Pb4Ge7C5 (Pm, no. 6) by HSE06 → calculated electronic band gap 0.00 eV
AgCNS (C2/c, no. 15), (100) plane strained biaxially by -0.5% by HSE06 → calculated electronic band gap 3.51 eV; vs observed: AgCNS (C2/c): band gap 3.4 eV (powder, nanostructure, diffuse reflectance)
NbW2MoS8 (P3m1, no. 156) by HSE06 → calculated electronic band gap 0.00 eV
stannic oxide (SnO2) (Fd-3m, no. 227) by DD-r²SCANH → calculated electronic band gap 5.02 eV; vs observed: SnO2 (P42/mnm): band gap 3.6 eV (n-type)
Ti3TaAl2C2 (P3m1, no. 156), (10-10) plane strained biaxially by +1.5% by PBEsol → calculated electronic band gap 0.00 eV
C12H8AgN5O3 (C2, no. 5), at a pressure of 1 GPa by HSE06+D3(BJ) → calculated electronic band gap 3.20 eV
Pt2NiCuAl6 (P3m1, no. 156), fixed Pt2NiAgAl6 cell by optPBE-vdW → calculated electronic band gap 0.00 eV
V7Ru (I4/mmm, no. 139), uniaxially strained by -4.5% along [001] by HSE06 → calculated electronic band gap 0.00 eV
LiNbIrGa (F-43m) by HSE12 → calculated electronic band gap 1.27 eV
Mg5Co6Al (Immm, no. 71) by mBEEF → calculated electronic band gap 0.00 eV
Sr2AgO2Br (R-3m, no. 166) by SOGGA → calculated electronic band gap 2.82 eV
MgCdZn4Te6 (P3m1, no. 156) by PBEsol → calculated electronic band gap 0.96 eV
Ni3Ga (I4/mmm, no. 139), uniaxially strained by -1.5% along [110] by AM05 → calculated electronic band gap 0.00 eV; vs observed: unstrained Ni3Ga (Cu3Au type, Pm-3m): band gap 0 eV (a metal, no gap)
Cu2HgSnSeTe3 (Ama2, no. 40) by PBEsol → calculated electronic band gap 0.00 eV
Cd3Be5S4Se4 (P3m1, no. 156), at a pressure of 16 GPa by LDA → calculated electronic band gap 0.25 eV
Ru9Ni (P-6m2) by HSE06 → calculated electronic band gap 0.00 eV
Ta7Cu6 (R-3m, no. 166) by optB88-vdW → calculated electronic band gap 0.00 eV
SnIn4Te7 (P-3m1, no. 164) by LDA → calculated electronic band gap 0.00 eV
Nb3TiSi2Sn2 (P3m1, no. 156) by PBEsol → calculated electronic band gap 0.00 eV
CdHg2SSe2 (Imm2, no. 44) by LAK → calculated electronic band gap 0.21 eV
Ag2Bi2ZrO4Se2 (I4/mmm, no. 139) by HSE06 → calculated electronic band gap 1.36 eV
B2Br3I3 (Pm), at 6 GPa by DD-RSH-CAM → calculated electronic band gap 3.65 eV
Fr3CuAg2Bi2 (P-1, no. 2), ordering with P-1 symmetry, 33% of pairs unlike by HSE12 → calculated electronic band gap 1.63 eV
Sc3Ga2Al2N7 (R3m, no. 160), +2.4% axial strain along [11-20] at fixed cross-section by r2SCAN → calculated electronic band gap 1.06 eV
In8As7Sb (P-4m2, no. 115), (001) plane strained biaxially by +3.6% by PBEsol → calculated electronic band gap 0.00 eV
niobium phosphide (NbP) (Pnma, no. 62) by HISS → calculated electronic band gap 0.00 eV; vs observed: NbP (I41md): band gap 0 eV (a metal, no gap)
Ca4HfPtO8 (P2/m, no. 10), (010) biaxial strain, ε_∥ = -4.5%, ε_⊥ = 0 by PBEsol → calculated electronic band gap 1.15 eV
Hg4Se3Te (R3m, no. 160), (0001) plane strained biaxially by -1% by HSE06 → calculated electronic band gap 0.00 eV
Ba2LuRuO6 (Fm-3m, no. 225), P-1 symmetry prior to optimization by HSE06 (remark: not the ground state) → calculated electronic band gap 2.07 eV
ZrGeO4 (P21/c) by HSEsol → calculated electronic band gap 4.22 eV
Ti2RuNiBi2 (I-42d, no. 122), (001) biaxial strain, ε_∥ = +1.6%, ε_⊥ = 0 by HSE06 → calculated electronic band gap 0.62 eV
C4H6N4O3Se2 (P-1, no. 2), fixed C4H6N4O3S2 cell by HSEsol → calculated electronic band gap 4.04 eV